Calculated properties

molybdenum hemicarbide [P-31m], Ti at the Mo position, 1 of 18 replaced / r²SCAN / unit-cell parameter a 5.212 angstrom / unit-cell parameter c 4.758 angstrom / doped-site bond distance d_avg, averaged over the 3 nearest neighbours 2.115 angstrom / change in average atomic volume -0.025 %
La8AsSe4S3 [R-3m], Sr substituting for La (next to 3 S and 3 Se), 1 in 16 / r²SCAN / unit-cell parameter a 8.533 angstrom / unit-cell parameter c 21.05 angstrom / doped-site bond distance d_avg, averaged over the 6 nearest neighbours 3.037 angstrom / change in average atomic volume 0.385 %
copper zinc tin selenide [C2] / PBEsol / unit-cell parameter a 8.017 angstrom / length of lattice vector b 11.31 angstrom / unit-cell parameter c 5.669 angstrom / ρ_calc 5.727 g/cc / mean distance to the closest neighbouring atom 2.421 angstrom / mean nearest-neighbour (NN) distance of tin for a coordination number of 4 2.591 angstrom [measured: Cu2ZnSnSe4 (tetragonal): density 5.69 g/cm³ (calculated from X-ray cell)]
MoO6W [P4mm], vanadium at the W position, 1 of 4 replaced / r²SCAN / unit-cell parameter a 5.265 angstrom / unit-cell parameter c 4.042 angstrom / doped-site bond distance d_avg, averaged over the 5 nearest neighbours 1.821 angstrom / change in average atomic volume -0.446 %
Rb2Ti6O13 [C2/m] / r²SCAN / unit-cell parameter a 15.96 angstrom / length of lattice vector b 3.811 angstrom / unit-cell parameter c 9.116 angstrom
L12 NbRh3, Ca at the Nb position, 12.5% Ca substitution / r²SCAN / unit-cell parameter a 3.880 angstrom / doped-site bond distance d_avg, averaged over the 12 nearest neighbours 2.819 angstrom / change in average atomic volume 1.090 %
Mn2Ni9Pd [P4/mmm], Fe at the Mn position, 25% Fe substitution / PBEsol / unit-cell parameter a 3.529 angstrom / unit-cell parameter c 10.61 angstrom / doped-site bond distance d_avg, averaged over the 12 nearest neighbours 2.471 angstrom / change in average atomic volume -0.376 %
MgMnAu2 [P4/mmm], Ag substituting for Mg, 1 in 8 / PBEsol / unit-cell parameter a 3.190 angstrom / unit-cell parameter c 6.470 angstrom / doped-site bond distance d_avg, averaged over the 8 nearest neighbours 2.869 angstrom / change in average atomic volume -0.218 %
NiRu2Si2Ti [P4mm] / r²SCAN / unit-cell parameter a 2.895 angstrom / unit-cell parameter c 9.117 angstrom / ρ_calc 7.928 g/cc / mean distance to the closest neighbouring atom 2.489 angstrom / mean nearest-neighbour (NN) distance of silicon for a coordination number of 14 2.682 angstrom
Al4N5Sc [Imm2] / HSE06 / unit-cell parameter a 5.439 angstrom / length of lattice vector b 15.94 angstrom / unit-cell parameter c 3.150 angstrom / ρ_calc 3.326 g/cc / mean distance to the closest neighbouring atom 1.907 angstrom / mean nearest-neighbour (NN) distance of scandium for a coordination number of 4 2.071 angstrom
AlAs4Ga4Sb [R3m], Zn at the Al position, 1 of 4 replaced / r²SCAN / unit-cell parameter a 4.063 angstrom / unit-cell parameter c 50.11 angstrom / doped-site bond distance d_avg, averaged over the 4 nearest neighbours 2.452 angstrom / change in average atomic volume -0.349 %
Hf2LaNaO6 [Imm2], Sb at the Hf position, 1 of 8 replaced / r²SCAN / unit-cell parameter a 5.776 angstrom / length of lattice vector b 8.063 angstrom / unit-cell parameter c 5.730 angstrom / doped-site bond distance d_avg, averaged over the 6 nearest neighbours 2.117 angstrom / change in average atomic volume 0.546 %
Cl2MgO8 [P2_1/c], F at the O position (site 4 of 4), 1 of 32 replaced / r²SCAN / unit-cell parameter a 4.873 angstrom / length of lattice vector b 8.468 angstrom / unit-cell parameter c 7.902 angstrom / change in average atomic volume 1.431 %
KRhSe2 [R-3m] / r²SCAN / unit-cell parameter a 3.854 angstrom / unit-cell parameter c 21.34 angstrom
CsMg2Zn2As3 [P-4m2], K substituting for Cs, 1 in 4 / r²SCAN / unit-cell parameter a 4.296 angstrom / unit-cell parameter c 10.66 angstrom / doped-site bond distance d_avg, averaged over the 20 nearest neighbours 4.080 angstrom / change in average atomic volume -1.362 %
CaPPt [P-3m1] / r²SCAN / unit-cell parameter a 4.029 angstrom / unit-cell parameter c 8.521 angstrom
AlB2-type chromium diboride [P6/mmm], Rh at the Cr position, 1 of 8 replaced / r²SCAN / unit-cell parameter a 2.995 angstrom / unit-cell parameter c 3.075 angstrom / doped-site bond distance d_avg, averaged over the 12 nearest neighbours 2.352 angstrom / change in average atomic volume 1.725 %
HfRh6Ti [P4/mmm] / r²SCAN / unit-cell parameter a 5.480 angstrom / unit-cell parameter c 3.860 angstrom
As2F2OSr2Ti2 [I4/mmm] / PBEsol / unit-cell parameter a 4.004 angstrom / unit-cell parameter c 19.33 angstrom [measured: a = 4.049 Å]
O8SiTi3 [P2/m], Al at the Si position, 1 of 4 replaced / r²SCAN / unit-cell parameter a 4.502 angstrom / length of lattice vector b 2.895 angstrom / unit-cell parameter c 9.055 angstrom / doped-site bond distance d_avg, averaged over the 6 nearest neighbours 1.926 angstrom / change in average atomic volume 0.908 %
MgNi2Sc3 [P4/mmm], Ca at the Mg position, 11.1% Ca substitution / r²SCAN / unit-cell parameter a 3.163 angstrom / unit-cell parameter c 11.18 angstrom / doped-site bond distance d_avg, averaged over the 12 nearest neighbours 3.350 angstrom / change in average atomic volume 2.071 %
β-strontium disilicide [I4_1/amd], Ba at the Sr position, 1 of 10 replaced / r²SCAN / unit-cell parameter a 4.471 angstrom / unit-cell parameter c 13.86 angstrom / doped-site bond distance d_avg, averaged over the 12 nearest neighbours 3.354 angstrom / change in average atomic volume 1.355 %
FeZnO3 [R-3], Hg substituting for Zn, 1 in 8 / r²SCAN / unit-cell parameter a 5.051 angstrom / unit-cell parameter c 13.85 angstrom / change in average atomic volume 2.643 %
Te3V [P2_1/m] / rev-vdW-DF2 / unit-cell parameter a 6.126 angstrom / length of lattice vector b 3.554 angstrom / unit-cell parameter c 9.933 angstrom / ρ_calc 6.884 g/cc / mean distance to the closest neighbouring atom 2.744 angstrom / conventional-cell β 104.6 deg
Y2ZrO5 [C2/c], Cl substituting for O (site 3 of 3), 1 in 20 / HSE06 / unit-cell parameter a 11.62 angstrom / length of lattice vector b 5.702 angstrom / unit-cell parameter c 7.826 angstrom / doped-site bond distance d_avg, averaged over the 4 nearest neighbours 2.674 angstrom / change in average atomic volume 4.026 %
As3Ga2In4P3 [Pm], Zn at the Ga position (next to 1 As and 3 P), 1 of 4 replaced / r²SCAN / unit-cell parameter a 7.139 angstrom / length of lattice vector b 4.120 angstrom / unit-cell parameter c 10.21 angstrom / doped-site bond distance d_avg, averaged over the 4 nearest neighbours 2.432 angstrom / change in average atomic volume -0.600 %
Co4Ni2TiW [Pmm2] / PBEsol / unit-cell parameter a 3.538 angstrom / length of lattice vector b 3.595 angstrom / unit-cell parameter c 7.050 angstrom / ρ_calc 10.83 g/cc / mean distance to the closest neighbouring atom 2.483 angstrom / mean nearest-neighbour (NN) distance of tungsten for a coordination number of 12 2.502 angstrom
Ca5P2Sb [Fmmm], S at the P position, 1 of 8 replaced / r²SCAN / unit-cell parameter a 11.20 angstrom / length of lattice vector b 11.21 angstrom / unit-cell parameter c 13.73 angstrom / doped-site bond distance d_avg, averaged over the 8 nearest neighbours 3.022 angstrom / change in average atomic volume -0.376 %
L12 GeNi3, Li at the Ge position, 1 of 8 replaced / r²SCAN / unit-cell parameter a 3.528 angstrom / doped-site bond distance d_avg, averaged over the 12 nearest neighbours 2.496 angstrom / change in average atomic volume -0.416 %
B-tantalum(V) oxide [C2/c], In at the Ta position, 1 of 8 replaced / HSE06 / unit-cell parameter a 12.85 angstrom / length of lattice vector b 4.937 angstrom / unit-cell parameter c 5.603 angstrom / doped-site bond distance d_avg, averaged over the 6 nearest neighbours 2.123 angstrom / change in average atomic volume 2.930 %
lanthanum chromate(V) [P2_1/c], Cl at the O position (site 1 of 4), 1 of 16 replaced / r²SCAN / unit-cell parameter a 6.729 angstrom / length of lattice vector b 7.274 angstrom / unit-cell parameter c 8.597 angstrom / mean separation between the doped site and its nearest neighbour (NN) 2.348 angstrom / change in average atomic volume 4.204 %
RuIr [P-6m2], Ni substituting for Ir (next to 12 Ir), 25% Ni / r²SCAN / unit-cell parameter a 2.708 angstrom / unit-cell parameter c 16.95 angstrom / doped-site bond distance d_avg, averaged over the 12 nearest neighbours 2.642 angstrom / change in average atomic volume -2.963 %